Crystal, Space group, System, Functional, Remark, Result, measured
SnSi4Ge5, I-4m2, -, GFN1-xTB (tight binding), doubtful: the gap is so narrow that the bands may be inverted, mh* (harmonic average over directions) 0.146 m_0, -
rock-salt SnSe, Fm-3m, -0.8% biaxial strain in the (001) plane, DFT (r2SCAN), -, E_strained − E_unstrained 1.693 meV/atom; average in-plane stress (tensile positive) -1.230 GPa, -
ZrSi2N4, "P21/m, #11", -, optB88-vdW, -, mean atomic volume 12.6 Å^3/atom, -
beta-silicon nitride, -, +0.75% [0001] uniaxial strain, PET-OMAD-S+D3(BJ) (machine-learned potential), without LO-TO splitting, maximum zone-center phonon frequency (no LO-TO splitting) 1035 cm⁻¹, unstrained Si3N4 (P63/m): highest zone-centre phonon = 1047 cm⁻¹ (Raman)
MnCo, "P4/mmm, #123", -3% (110) biaxial strain, WC, doubtful: it includes the strain energy of another functional's geometry, E_strained − E_unstrained 32.73 meV/atom, -
InGaPSb, Pm, -, DFT (PBE), -, theoretical density 4.969 g cm⁻³; average nearest-neighbor distance 2.553 Å, -
cesium cadmium bromide (CsCdBr3), "Pm-3m, #221", at the lattice parameters of CsPbBr3, DFT (PBEsol), -, Poisson's ratio (Voigt–Reuss–Hill average) 0.199; aggregate compressional wave velocity VP 2.070 km/s; transverse acoustic velocity vT in polycrystalline form 1.269 km/s; Debye temperature derived from elastic moduli 121.6 K, -
Ti2S3Se, P3m1, -, GFN1-xTB (tight binding), doubtful: it relaxed to a cell whose proportions differ from the given one's by over 8%, lowest zone-centre optic mode frequency (negative when imaginary) 17.79 cm⁻¹, -
Au2In6Sn, "P-3m1, #164", "ordering with P3m1 symmetry, 17% of pairs unlike", DFT (PBEsol), -, relative energy taking the P-3m1 atomic ordering with 33% unlike-species pairs as zero -3.680 meV/atom, -
ZrFe6Ge6, P6/mmm, +2.4% biaxial strain in the (11-20) plane, DFT (r2SCAN), -, mean density of states in a window of roughly ±0.4 eV centred on EF 0.477 states/eV per atom; spin polarization P close to the Fermi level -19.42 %; maximum spin magnetic moment on a single atom 2.615 μB; E_strained − E_unstrained 14.00 meV/atom; average in-plane stress (tensile positive) 6.614 GPa, "unstrained ZrFe6Ge6 (P6/mmm): ordered moment = 1.96 μB (for Fe, 2 K, powder neutron diffraction)"
MnSe, Cmc21, -, DFT (PBEsol), -, maximum spin magnetic moment on a single atom 3.924 μB, -
AuBiTe2, "P3m1, #156", -, DFT-LDA, doubtful: it includes the strain energy of another functional's geometry, heat of formation 0.09 eV atom⁻¹, -